Calculated properties

formula  space group  theory  volume [Å³/atom]  experiment
TlFeF₄  P2₁/m  r2SCAN+U  16.1  -
Cu₂Pt₃O₈  C2/m  r2SCAN+U  11.4  -
SnGeTeSe  Pmn2₁  r2SCAN+rVV10  27.3  -
HfFe6Sn6  P6/mmm  r²SCAN  17.0  -
Ca  I4/mmm  r²SCAN  43.3  Ca (Fm-3m): volume 43.63 Å³/atom (299 K, diffraction)
Mg₄HfN₄  R3̄m  r²SCAN  11.3  -
CdScInO₄  Pnma  r²SCAN  12.1  -
Os4AlSi3  P4/mmm  GGA-PBEsol  12.8  -